MgSe2Zn (P3m1, #156) / HSE06@PBE / computed minimum direct energy gap: 2.643 eV
C4SiSn3 (P-43m, #215) / DFT (PBEsol) / computed minimum direct energy gap: 1.723 eV
CdCl2 (R-3m, #166), biaxially strained by +1.5% in the (0001) plane, cell otherwise fixed / hybrid DFT (HSE06) / computed minimum direct energy gap: 4.681 eV [observed: unstrained CdCl2 (R-3m): band gap = 6.4 eV (single crystal, near-normal-incidence reflectance)]
MoO3, ultrathin sheet, in-plane strain: +2.25%, biaxial / DFT (PBEsol) / computed minimum direct energy gap: 2.870 eV
2H-AlCuO2 / HSEsol / computed minimum direct energy gap: 3.895 eV
Al7InN4P4 (Cm, #8), +2% (010) biaxial strain / DFT (LDA) (remark: doubtful: the gap is so narrow that the bands may be crossed or inverted) / computed minimum direct energy gap: 0.101 eV
Sc2In3AlN6 (Pmm2), at 8 GPa / DFT (PBE) / computed minimum direct energy gap: 1.480 eV
BiGaO4 (P3121, #152), +3% (0001) biaxial strain / PW91 / computed minimum direct energy gap: 1.034 eV
Mg3S7SeZn5 (P3m1, #156), biaxially strained by +2% in the (11-20) plane, cell otherwise fixed / HSE06@PBE / computed minimum direct energy gap: 2.593 eV
YGaN2 (P3m1), on the lattice of InGaN2 / rSCAN / computed minimum direct energy gap: 2.189 eV
B1 BrK / B3PW91 / computed minimum direct energy gap: 6.188 eV [observed: band gap = 7.4 eV]
CaLi2O4Si (I-42m, #121), at 10 gigapascals / DFT (PBE) / computed minimum direct energy gap: 6.467 eV
Al2AsSb (R3m, #160), -0.8% (0001) biaxial strain / WC / computed minimum direct energy gap: 0.329 eV
F3I (Cmc21, #36), [001], [010] shear strain component = +1.5% / revTPSS / computed minimum direct energy gap: 2.082 eV
HfO4Sn (P4/mmm, #123), at 8 gigapascals / GW (G0W0 from LDA) / computed minimum direct energy gap: 2.500 eV
Cl2Pb (Fm-3m, #225), uniaxially strained by -1.5% along [110] / DFT (LDA) / computed minimum direct energy gap: 3.547 eV [observed: unstrained Cl2Pb (orthorhombic, Pnma): band gap = 4.88 eV (298 K)]
AlO6Pb2Ta (P4/mmm, #123) / HSE06@PBE / computed minimum direct energy gap: 2.999 eV
In6AlP5As2 (R3m) / DFT (r2SCAN) / computed minimum direct energy gap: 0.884 eV
GaNaSe2 (I4/mcm, #140) / DFT (PBE) / computed minimum direct energy gap: 1.681 eV
AlBN2 (P3m1, #156), -1.6% (0001) biaxial strain / GW (G0W0 from PBEsol) / computed minimum direct energy gap: 6.735 eV
O7PSc3 (R3m, #160) / PBEsol+U / computed minimum direct energy gap: 4.821 eV
MoS4W, ultrathin sheet, in-plane strain: -0.75%, biaxial / WC / computed minimum direct energy gap: 1.782 eV
AsBaCeNaO6 (F-43m, #216), -4.5% (001) biaxial strain / hybrid DFT (HSE06) / computed minimum direct energy gap: 4.146 eV
InAlPSb (R3m), on the lattice of InGaPSb / r²SCAN0 / computed minimum direct energy gap: 1.523 eV